{"formula": "L12 TiCo₃", "xc": "r2SCAN", "remark": "doubtful", "unit cell dimension a [Å]": 3.587, "experiment": "a = 3.612 Å (295 K)"}
{"formula": "naquite (iron monosilicide)", "case": "Ti(Fe) center, 25% Ti-doped", "xc": "r2SCAN", "unit cell dimension a [Å]": 4.539, "average distance from the dopant site to its 13 nearest neighbors [Å]": 2.607, "relative change in volume per atom [%]": 9.543}
{"formula": "BaAgTeF", "sg": "No. 129", "case": "Mn(Ag) center, site fraction 1/8", "xc": "r2SCAN", "unit cell dimension a [Å]": 4.555, "lattice constant c [Å]": 9.644, "average distance from the dopant site to its 8 nearest neighbors [Å]": 3.040, "relative change in volume per atom [%]": -0.252}
{"formula": "LaRh₆Ge₃As", "sg": "No. 187", "xc": "r2SCAN", "unit cell dimension a [Å]": 7.169, "lattice constant c [Å]": 3.900}
{"formula": "In₆AlAs₅Sb₂", "sg": "No. 1", "xc": "r2SCAN", "unit cell dimension a [Å]": 4.364, "cell parameter along the b axis [Å]": 7.571, "lattice constant c [Å]": 13.06}
{"formula": "beta-lithium orthotantalate", "sg": "No. 15", "case": "Co(Li) center (site 3 of 3), site fraction 1/12", "xc": "HSE06", "unit cell dimension a [Å]": 8.537, "cell parameter along the b axis [Å]": 8.528, "lattice constant c [Å]": 9.298, "average distance from the dopant site to its 6 nearest neighbors [Å]": 2.193, "relative change in volume per atom [%]": 0.686}
{"formula": "AuAlS2", "sg": "Ibam", "case": "Cd substituting for Al, 1 in 8", "xc": "r2SCAN+D3(BJ)", "unit cell dimension a [Å]": 6.373, "cell parameter along the b axis [Å]": 8.901, "lattice constant c [Å]": 5.988, "average distance from the dopant site to its 4 nearest neighbors [Å]": 2.530, "relative change in volume per atom [%]": 0.008}
{"formula": "MoSn₂", "sg": "No. 140", "case": "Al(Sn) center, site fraction 1/16", "xc": "r2SCAN", "unit cell dimension a [Å]": 6.773, "lattice constant c [Å]": 5.384, "average distance from the dopant site to its 15 nearest neighbors [Å]": 3.248, "relative change in volume per atom [%]": -0.918}
{"formula": "Mo₂Ir₃Rh₃", "sg": "No. 187", "case": "Fe(Ir) center, site fraction 1/9", "xc": "r2SCAN", "unit cell dimension a [Å]": 5.469, "lattice constant c [Å]": 4.358, "average distance from the dopant site to its 12 nearest neighbors [Å]": 2.695, "relative change in volume per atom [%]": -0.604}
{"formula": "Zr₄C₃O", "sg": "No. 65", "xc": "r2SCAN", "unit cell dimension a [Å]": 6.643, "cell parameter along the b axis [Å]": 9.349, "lattice constant c [Å]": 3.306}
{"formula": "TiMoCN", "sg": "P-3m1", "case": "Sn substituting for Ti (next to 6 N), 1 in 8", "xc": "r2SCAN", "unit cell dimension a [Å]": 2.929, "lattice constant c [Å]": 11.19, "average distance from the dopant site to its 6 nearest neighbors [Å]": 2.324, "relative change in volume per atom [%]": 2.374}
{"formula": "Ta₄W₃", "sg": "No. 166", "case": "vanadium-for-tantalum substitution (next to 5 Ta and 3 W), site fraction 1/16", "xc": "r2SCAN", "unit cell dimension a [Å]": 4.558, "lattice constant c [Å]": 19.58, "average distance from the dopant site to its 8 nearest neighbors [Å]": 2.753, "relative change in volume per atom [%]": -0.846}
{"formula": "BaAuIn2Ge", "sg": "Fmm2", "xc": "r2SCAN", "unit cell dimension a [Å]": 6.648, "cell parameter along the b axis [Å]": 6.653, "lattice constant c [Å]": 11.74, "calculated density [g/cm^3]": 8.143, "average nearest-neighbor distance [Å]": 2.859, "average distance between each Ge atom and its closest neighbour [Å]": 2.573}
{"formula": "Zn₃SSe₂", "sg": "No. 8", "case": "As(Se) center (site 1 of 4), site fraction 1/12", "xc": "r2SCAN", "unit cell dimension a [Å]": 14.67, "cell parameter along the b axis [Å]": 3.918, "lattice constant c [Å]": 9.402, "average distance from the dopant site to its 4 nearest neighbors [Å]": 2.391, "relative change in volume per atom [%]": -0.145}
{"formula": "La2Pd6Zn", "sg": "P-3m1", "xc": "r2SCAN", "unit cell dimension a [Å]": 5.766, "lattice constant c [Å]": 5.912}
{"formula": "Ti₃ZnAl₂", "sg": "No. 123", "xc": "r2SCAN", "unit cell dimension a [Å]": 2.797, "lattice constant c [Å]": 12.08, "calculated density [g/cm^3]": 4.621, "average nearest-neighbor distance [Å]": 2.791, "minimum distance between any two atoms [Å]": 2.785}
{"formula": "Zr2Ta2WC5", "sg": "Cm", "xc": "r2SCAN", "unit cell dimension a [Å]": 5.547, "cell parameter along the b axis [Å]": 3.202, "lattice constant c [Å]": 13.21}
{"formula": "Li₂Nb₂Se₃S", "sg": "No. 156", "case": "Hf(Nb) center (next to 3 S and 3 Se), site fraction 1/8", "xc": "r2SCAN", "unit cell dimension a [Å]": 3.508, "lattice constant c [Å]": 13.37, "average distance from the dopant site to its 6 nearest neighbors [Å]": 2.604, "relative change in volume per atom [%]": 1.093}
{"formula": "LaCo2BP", "sg": "I4mm", "xc": "r2SCAN", "unit cell dimension a [Å]": 3.645, "lattice constant c [Å]": 10.90}
{"formula": "HfTiMoPd", "sg": "No. 99", "xc": "r2SCAN", "unit cell dimension a [Å]": 3.248, "lattice constant c [Å]": 6.389}
{"formula": "Zr₃InC", "sg": "No. 63", "xc": "r2SCAN", "unit cell dimension a [Å]": 3.429, "cell parameter along the b axis [Å]": 12.01, "lattice constant c [Å]": 9.306}
{"formula": "D022 tantalum trialuminide", "sg": "No. 139", "case": "Re(Ta) center, site fraction 1/9", "xc": "r2SCAN", "unit cell dimension a [Å]": 3.832, "lattice constant c [Å]": 8.448, "average distance from the dopant site to its 12 nearest neighbors [Å]": 2.788, "relative change in volume per atom [%]": -0.867}
{"formula": "tetragonal double perovskite strontium zinc tungstate", "case": "K(Sr) center, site fraction 1/6", "xc": "r2SCAN", "unit cell dimension a [Å]": 5.566, "lattice constant c [Å]": 8.017, "average distance from the dopant site to its 12 nearest neighbors [Å]": 2.843, "relative change in volume per atom [%]": -0.483}
{"formula": "Fe₂Co₃Ni₃", "sg": "No. 2", "xc": "PBEsol", "unit cell dimension a [Å]": 2.453, "cell parameter along the b axis [Å]": 4.285, "lattice constant c [Å]": 8.176, "calculated density [g/cm^3]": 9.115, "average nearest-neighbor distance [Å]": 2.452, "mean separation ⟨d⟩ between nickel and its 12 closest neighbors [Å]": 2.461}